DFT results

Formula & Symmetry & System & Method & Remark & ω$_{max}$(Γ) [cm^-1] & experiment \\
\hline
ordered CuIn$_{0.5}$Al$_{0.5}$Se$_{2}$ & I$\bar{4}$, #82 & under biaxial strain of +0.75% in the (001) plane & DFT-HSE06 & without LO-TO splitting & 348 & - \\
CrMo3Ru2 & R-3m & +2.4% biaxial strain in the (11-20) plane, other dimensions held & DFT-HSE06 & without LO-TO splitting & 361 & - \\
KTaO3 & Pm-3m & +3.6% shear strain between [110] and [001] & DFT-PBEsol & without LO-TO splitting & 544 & unstrained KTaO3 (Pm-3m): highest zone-centre phonon = 543 cm⁻¹ (powder, 300 K, infrared reflectivity) \\
PtAg$_{3}$ & Pm$\bar{3}$m, #221 & uniaxial strain ∥ [001]: -1% & WC & without LO-TO splitting & 193 & - \\
ordered LiBa$_{0.5}$Ca$_{0.5}$Sb & P$\bar{3}$m1, #164 & - & PET-OMAD-S+D3(BJ) (machine-learned potential) & without LO-TO splitting & 385 & - \\
YScRuAg & P4mm, #99 & - & DFT-HSE06 & without LO-TO splitting & 266 & - \\
Sr$_{2}$LaFeO$_{6}$ & Fm$\bar{3}$m, #225 & keeping the Ba$_{2}$LaFeO$_{6}$ lattice & DFT-HSE06 & without LO-TO splitting & 701 & - \\
TiS$_{2}$ & P4$_{2}$/mnm, #136 & under 2 GPa pressure & DFT (LDA) & without LO-TO splitting & 434 & - \\
Ba2MoO4 & I4/mmm & - & DFT-HSE06 & without LO-TO splitting & 594 & - \\
LiCuGa$_{2}$Se$_{2}$S$_{2}$ & C2, #5 & (010) biaxial strain, ε$_{∥}$ = +2.4%, ε$_{⊥}$ = 0 & DFT-r2SCAN & without LO-TO splitting & 343 & - \\
VMoGe$_{4}$ & C2/m, #12 & - & DFT-PBEsol & without LO-TO splitting & 277 & - \\
BaC$_{2}$ & C2/m, #12 & - & DFT-r2SCAN & without LO-TO splitting & 1899 & BaC2 (I4/mmm): highest zone-centre phonon = 1832 cm⁻¹ (powder) \\
Pb$_{5}$HgS$_{6}$ & P$\bar{3}$m1, #164 & - & DFT-PBEsol & without LO-TO splitting & 236 & - \\
RhNiZn$_{2}$ & P4/mmm, #123 & - & HSE03 & without LO-TO splitting & 267 & - \\
TiVSi & P4/nmm, #129 & [100] axis strained by +2%, remaining dimensions unchanged & MACE-MPA-0 (machine-learned potential) & without LO-TO splitting & 360 & - \\
ordered MgS$_{0.5}$Te$_{0.5}$ & I$\bar{4}$2d, #122 & - & DFT-r2SCAN & without LO-TO splitting & 330 & - \\